YGaO2S [P4mm] was studied in rSCAN, where its calculated direct band gap equals 2.466 eV.

monoclinic SnCuLaS3 [P21/m] (-2% (001) biaxial strain) was studied in HSE06, where its calculated direct band gap equals 2.159 eV.

Within r2SCAN, chalcopyrite MgSiP2 [I-42d] (+1.5% shear deformation between [100] and [001]) is found to have a calculated direct band gap of 1.602 eV. In the lab, unstrained MgSiP2 (chalcopyrite, I-42d) shows a band gap of 2.34 eV (UV-vis-NIR transmittance).

Within DSH, rhombohedral TaO2H [R3m] is found to have a calculated direct band gap of 5.901 eV.

Within AM05, Rb3As [Fm-3m] is found to have a calculated direct band gap of 0.505 eV.

Within HSE06, stannite SnZnAg2S4 ((110) biaxial strain, ε∥ = +1%, ε⊥ = 0) is found to have a calculated direct band gap of 1.367 eV, a strain energy per atom of 1.928 meV per atom and an avg. in-plane stress (+ = tension) of 1.300 GPa.

Within HSE06, rutile SnO2 [P42/mnm] (+1.2% biaxial strain in the (110) plane) is found to have a calculated direct band gap of 2.603 eV. In the lab, unstrained SnO2 (rutile, P42/mnm) shows a band gap of 3.5 eV.

MgCdZn2O4 [I-42m] was studied in LDA, where its calculated direct band gap equals 0.822 eV.

tetragonal ZnMgTe2 [P-4m2] (+1.5% (100) biaxial strain) was studied in DD-RSH-CAM, where its calculated direct band gap equals 2.586 eV.

triclinic BiP3O4F4 [P1] was studied in DD-PBE0+SOC, where its calculated direct band gap equals 4.921 eV.

Within TPSSh, monoclinic Pb3Sn3S2Se4 [C2] (-1% (010) biaxial strain) (remark: doubtful: the run may have ended in a false, metastable or unconverged electronic or spin state) is found to have a calculated direct band gap of 0.233 eV.

tetragonal In2Sr2O5 [P4/mmm] was studied in AM05, where its calculated direct band gap equals 0.908 eV.

Within HSE06, orthorhombic TaBa2ScO6 [Amm2] is found to have a calculated direct band gap of 3.015 eV. In the lab, TaBa2ScO6 (Fm-3m) shows a band gap of 4.66 eV (powder, diffuse reflectance).

Within GW (G0W0 from r2SCAN), SrCa2SSe2 [Immm] (-2.4% biaxial strain in the (001) plane) is found to have a calculated direct band gap of 4.200 eV.

Within DD-r2SCANH, orthorhombic RbCsTe2 [Pmc21] (+2% (001) biaxial strain) is found to have a calculated direct band gap of 2.564 eV.

Within HISS, monoclinic Al2B2N2SbAs [Cm] (in the unit cell of Ga2B2N2SbAs) (remark: doubtful) is found to have a calculated direct band gap of 0.352 eV.